Simulation summary

monoclinic Ba2YAg5S6 (C2/m, no. 12) by GGA-PBEsol => mean atomic volume 22 A^3/atom
rock-salt zinc telluride by rVV10 => density of states within about 0.2 eV of the Fermi energy 0.587 states/eV per atom, ⟨v_F⟩ 6.045 10⁵ m/s
hexagonal NbS (niobium monosulfide) (P-6m2, no. 187) by HSE12 => density of states within about 0.2 eV of the Fermi energy 0.444 states/eV per atom, ⟨v_F⟩ 8.207 10⁵ m/s
Mg2Sc2Pt4B (I4/mmm) by r2SCAN+SOC => mean atomic volume 16 A^3/atom
tetragonal SnSiGe2 (P-4m2, no. 115), under biaxial strain of -2.25% in the (001) plane by GFN1-xTB (tight binding) => strain energy E_s 6.507 meV per atom, mean in-plane stress (negative in compression) -1.915 GPa
tetragonal CaPtSiGe2 (I4mm, no. 107), under biaxial strain of -1.2% in the (110) plane by HISS => density of states within about 0.2 eV of the Fermi energy 0.249 states/eV per atom, strain energy E_s 2.976 meV per atom, mean in-plane stress (negative in compression) -1.994 GPa
MgCdS2 (R3m), +0.5% uniaxial strain along [0001] by GW (G0W0@HSE06) => calculated smallest direct gap 3.531 eV
tetragonal ZrVCu2Ge4 (P4mm, no. 99) by GGA-PBEsol => density of states within about 0.2 eV of the Fermi energy 0.288 states/eV per atom, shear modulus (VRH average) 85.15 GPa, isotropic Young's modulus in the Voigt–Reuss–Hill (VRH) scheme 211.8 GPa, elastic stiffness constant C11 233.3 GPa, elastic stiffness constant C12 98.09 GPa, elastic stiffness constant C13 92.89 GPa
monoclinic CdCuVO4 (Cm, no. 8) by r2SCAN meta-GGA => magnetic moment per atom 0.2 μ_B/atom
beta-beryllium oxide, at 2.5 gigapascals by r2SCAN meta-GGA => mean atomic volume 7 A^3/atom [measured: BeO (P42/mnm) at ambient pressure: volume = 6.97 Å³/atom (diffraction)]
CaV2O6 (C2/m) by GGA-PBEsol (remark: without LO-TO splitting) => highest phonon wavenumber at q = 0 (without LO–TO splitting) 999 1/cm [measured: highest zone-centre phonon = 958 cm⁻¹ (powder, Raman spectroscopy)]
MgMoTeO6 (P312), on the lattice of MgMnTeO6 by GGA-PBEsol => average nearest-neighbor distance ⟨d_NN⟩ 1.941 Å, mean distance between the molybdenum site and the 6 closest atoms 1.911 Å
monoclinic K2NaInBr4 (P2/m, no. 10) by TASK => calculated smallest direct gap 4.773 eV
rhombohedral NiGeO3 (R3c, no. 161), using the NiSnO3 cell parameters by HSE06 hybrid DFT => calculated bandgap energy 1.8 eV
orthorhombic AgTlSTe (I212121, no. 24) by r2SCAN-L (remark: doubtful: it includes the strain energy of another functional's geometry) => formation energy per atom -0.2 eV atom⁻¹
rhombohedral KLi2As (R3m, no. 160) by r2SCAN meta-GGA => mean atomic volume 25 A^3/atom
L12 TiCo3 (Pm-3m) by BLYP+SOC => magnetic moment per atom 0.7 μ_B/atom
rhombohedral K3SbTe3 (R3m, no. 160) by MACE-MPA-0 (machine-learned potential) => B_0 11 GPa
tetragonal Hf3Se2 (I4/mmm, no. 139), using the Hf3Te2 cell parameters by rVV10 => calculated bandgap energy 0.0 eV
Li2MgGeS2Se2 (C2) by r2SCAN meta-GGA => minimum optical phonon frequency ω_min at the Γ point (imaginary modes negative) 87.46 1/cm, direction-averaged optical dielectric constant 4.545, n_avg (long-wavelength limit, mean over directions) 2.132
Rh5Ni (P4/mmm), -2% uniaxial strain along [001] by MACE-MPA-0 (machine-learned potential) => strain energy E_s 4.066 meV per atom, σ_uniaxial (tensile > 0) -4.599 GPa
orthorhombic Sc4As3S (Cmmm, no. 65) by r2SCAN meta-GGA => density of states within about 0.2 eV of the Fermi energy 0.231 states/eV per atom
hexagonal CuTiSn (P63mc, no. 186) by SCAN => density of states within about 0.2 eV of the Fermi energy 0.488 states/eV per atom
MgSiO3 (P21/m) by SevenNet-0+D3(BJ) (machine-learned potential) => minimum optical phonon frequency ω_min at the Γ point (imaginary modes negative) 103.1 1/cm
antiferrodistortive strontium titanate, +2% strain along [100], no Poisson relaxation by GGA-PBEsol => minimum optical phonon frequency ω_min at the Γ point (imaginary modes negative) -144.0 1/cm, direction-averaged optical dielectric constant 6.359, n_avg (long-wavelength limit, mean over directions) 2.522 [measured: unstrained SrTiO3 (Pm-3m): electronic permittivity = 6.2 (from n squared); unstrained SrTiO3 (cubic, Pm-3m): refractive index = 2.409 (at 589 nm, synthetic)]
tetragonal LaZnSn2Si (I4mm, no. 107), using the LaZnAl2Si cell parameters by r2SCAN meta-GGA => average nearest-neighbor distance ⟨d_NN⟩ 2.549 Å, mean distance between the tin site and the 4 closest atoms 2.647 Å
cubic Nb (niobium) (Im-3m, no. 229), ε_[001] = -1.5%, uniaxial by PBEsol+DMFT => maximum long-time d-shell magnetic moment in the paramagnetic phase 0.127 Bohr magnetons, instantaneous d-shell moment (maximum over sites) 1.744 Bohr magnetons, mass enhancement m*/m 1.118
orthorhombic Hf2ZrMoN4 (Pmmm, no. 47) by r2SCAN meta-GGA => formation energy per atom -1.5 eV atom⁻¹
orthorhombic Rh3Pd3Zn3InGa2 (Cmm2, no. 35) by HSE06 hybrid DFT => minimum optical phonon frequency ω_min at the Γ point (imaginary modes negative) 69.55 1/cm
monoclinic Nb2WO8 (Cm, no. 8) by GGA-PBEsol (remark: doubtful: two programs disagree under PBEsol) => hole effective mass (harmonic mean over directions) 2.118 mₑ
cubic MnNiPtAl (F-43m, no. 216) by GGA-PBEsol => mean atomic volume 13 A^3/atom
Zn4SeS2Te (Cm) by r2SCAN meta-GGA => mean atomic volume 23 A^3/atom